Simulation summary

When beta-magnesium silicide (-2.4% biaxial strain parallel to (001)) is calculated with hybrid DFT (HSE06), the theoretical E_gap is 0.4 eV. In experiments on unstrained Mg2Si (antifluorite, Fm-3m), the band gap is 0.77 eV (0 K). We ran HSE06@PBE on Li₃Sb (lithium antimonide) (Fm3̄m) (+1% strain along [111], no Poisson relaxation) and found that its theoretical E_gap is 1.2 eV. As measured, unstrained Li3Sb (β, Fm-3m) has a band gap of 1.25 eV. We ran GW (G0W0@PBEsol) on O3-NaScO₂ and found that its theoretical E_gap is 6.5 eV. We ran WC on wurtzite GaN (P63mc) (-2% biaxial strain in the (0001) plane) and found that its theoretical E_gap is 1.9 eV. In experiments on unstrained GaN (wurtzite, P63mc), the band gap is 3.44 eV (300 K). We ran LAK on Li₂ZrN₂ (lithium zirconium nitride) (P3̄m1) (+2% [112̄0] uniaxial strain) and found that its theoretical E_gap is 2.3 eV. When KAuF6 (R-3m) (on the lattice of KAsF6) is calculated with HSE06@PBE, the theoretical E_gap is 4.4 eV. We ran HSE06@PBE on ZnAl₂S₄ (zinc thioaluminate) (Fd3̄m) and found that its theoretical E_gap is 3.4 eV. Experimentally, it has a band gap of 3.42 eV (spinel). We ran GW (G0W0@PBE) on HgF₂ (mercuric fluoride) (Fm3̄m) (-2.4% [111] uniaxial strain) and found that its theoretical E_gap is 2.6 eV. We ran GW (G0W0@PBE) on zinc blende gallium arsenide and found that its theoretical E_gap is 1.0 eV. In the lab, it shows a band gap of 1.42 eV (sphalerite, 298 K). When hexagonal lanthanum oxysulfide (+4.5% biaxial strain parallel to (0001)) is calculated with DFT (r2SCAN), the theoretical E_gap is 3.5 eV. We ran HSEsol on Sr₄S₃O (Pm3̄m) and found that its theoretical E_gap is 3.2 eV. We ran HSEsol on Mg2SiSe4 (Fd-3m) and found that its theoretical E_gap is 0.9 eV. We ran DFT-LDA on Ru3Al (Fm-3m) and found that its theoretical E_gap is 0.0 eV. We ran HSE06@PBE on BN (boron nitride) (P6̄m2) and found that its theoretical E_gap is 5.6 eV. Experimentally, it has an optical gap of 6.04 eV (deep-UV cryogenic micro-photoluminescence of the exciton). When B2 MgAg (Pm3̄m) (+1.6% biaxial strain parallel to (110)) is calculated with DFT (PBEsol), the theoretical E_gap is 0.0 eV. Measurements on unstrained MgAg (Pm-3m) find a band gap of 0 eV (metallic, no gap). When K2PdC2 (P-3m1) (+1.5% uniaxial strain along [0001]) is calculated with DFT (PBEsol), the theoretical E_gap is 1.4 eV. In the lab, K2PdC2 (P-3m1) shows an optical gap of 2.55 eV (at the absorption edge's inflection point, at an unstated temperature, by diffuse reflectance, on a powder).